crystal, space group, system, measured, theory, remark, result
tetragonal Ir-Rh-Pt compound IrRh2Pt (110), "P4/mmm, tetragonal", t_film = 9.6 Å, -, HSEsol+SOC, -, calculated band gap 0.00 eV
KLa2TaO6, R3, "Ba substituting for K, 1 in 4", -, DFT (LDA), "doubtful: the moment doesn't fit the electron count, so bands are partly filled on this k-mesh", net spin moment of the cell 0.707 μB; largest spin moment on one atom 0.233 μB
Ca2WO5, C2, "Sc substituting for Ca, 1 in 8", -, DFT (r2SCAN), -, substitution energy 0.02 eV
rhombohedral Sc-Ag-Zn-Al compound Sc4Ag2ZnAl, "R-3m, rhombohedral", "neutral silver on the aluminum site (AgAl), 32-site supercell", -, DFT (r2SCAN), -, density of states within about 0.4 eV of the Fermi level 0.776 states/eV per atom
hexagonal Fe3Sn2Ge (iron tin germanide), "P6/mmm, hexagonal", "indium replacing germanium (InGe), 1 out of 6", -, DFT-PBEsol, not the ground state; doubtful, net spin moment of the cell 26.57 μB
rhombohedral AuGaS2 (gold gallium sulfide), "R-3m, rhombohedral", "oxygen replacing sulfur (OS), 1 out of 14", -, HSEsol, -, calculated widest gap near the Fermi level 1.452 eV; calculated gap between filled and empty levels 1.452 eV
tetragonal Sc-Ti-Ga compound ScTi2Ga4 (101), "I4/mmm, tetragonal", t_film = 16.6 Å, -, hybrid DFT (HSE06), doubtful: it includes the strain energy of another functional's geometry, surface energy 1.57 J/m²
trigonal Zr-Cr-Al compound Zr3Cr8Al, "P3m1, trigonal", "neutral chromium vacancy (VCr) (site 2 of 4), vs. pure elements, 36 atoms/cell", -, DFT-PBEsol, -, defect formation energy 2.03 eV
trigonal PbCo2F6 (lead cobalt fluoride), "P-31m, trigonal", "neutral fluorine vacancy (VF), 27-site supercell", -, DFT-PBEsol, -, net spin moment of the cell 17 μB; largest spin moment on one atom 2.555 μB
orthorhombic In2Al3P2As3, "Imm2, orthorhombic", "neutral arsenic on the phosphorus site (AsP) (next to 4 Al), vs. pure elements, 30 atoms/cell", -, MACE-MPA-0 (machine-learned potential), -, defect formation energy 0.19 eV
Ag3Al5, P2/m, "neutral Ag vacancy (next to 6 Ag and 6 Al), 32-atom cell, Ag-rich", -, SCAN+rVV10, doubtful: it includes the strain energy of another functional's geometry, defect formation energy 0.87 eV
Zn2SiO4 phase II, -, "gold replacing silicon (AuSi), 1 out of 4", "undoped Zn2SiO4 (willemite, R-3): band gap = 5.4 eV", hybrid DFT (HSE06), -, calculated widest gap near the Fermi level 1.422 eV; calculated gap between filled and empty levels 1.340 eV; net spin moment of the cell 1 μB; largest spin moment on one atom 0.279 μB
Mo3Ge2Si4, I4/mmm, "Bi substituting for Ge, 10% Bi", -, SG4, -, density of states within about 0.4 eV of the Fermi level 0.186 states/eV per atom
monoclinic UB2O6, "C2, monoclinic", -, "volume = 12.88 Å³/atom (296 K, diffraction)", r2SCAN+D4, -, volume 12.7 Å³ per atom
Al2NP, Cm, "(010) surface, 6.9 Å film", -, r2SCAN+D4, -, surface energy 1.18 J/m²
A15 Nb3Pt, "Pm-3n, cubic", "tantalum replacing platinum (TaPt), 1 out of 8", -, optB86b-vdW, -, density of states within about 0.4 eV of the Fermi level 1.022 states/eV per atom
rhombohedral Pb3Sn2Se4Te (11-20), "R3m, rhombohedral", t_film = 4.3 Å, -, hybrid DFT (HSE06), -, calculated band gap 1.81 eV
hexagonal TiIrP (titanium iridium phosphide), "P-62m, hexagonal", "(10-10) face, t_film = 21.5 Å", -, DFT (r2SCAN), -, surface energy 2.35 J/m²
rhombohedral La2MnNiO6, R-3, -, "La2MnNiO6 (double perovskite): ordered moment = 3 μB (ceramic, for Mn, neutron diffraction)", DFT-PBEsol, -, largest spin moment on one atom 2.647 μB
TaSn2Se6 (tantalum tin selenide), -, "neutral selenium vacancy (VSe) (next to 1 Sn and 2 Ta) in a sheet, vs. pure elements, 27 atoms/cell", -, DFT (r2SCAN), -, defect formation energy 1.55 eV
trigonal MgZn7S7Se, "P3m1, trigonal", -, -, hybrid DFT (HSE06), -, calculated widest gap near the Fermi level 2.830 eV; calculated gap between filled and empty levels 2.830 eV
hexagonal Fe6SiGe2, "P-62m, hexagonal", -, -, DFT-PBEsol, -, lowest optical phonon at the zone centre (negative if imaginary) 94.67 cm⁻¹
triclinic Sc4Mo4B3C3, "P-1, triclinic", -, -, optB86b-vdW, -, density of states within about 0.4 eV of the Fermi level 0.498 states/eV per atom
Rb2LiMnH6, P-3m1, -, -, MACE-MPA-0 (machine-learned potential), -, bulk modulus 22 GPa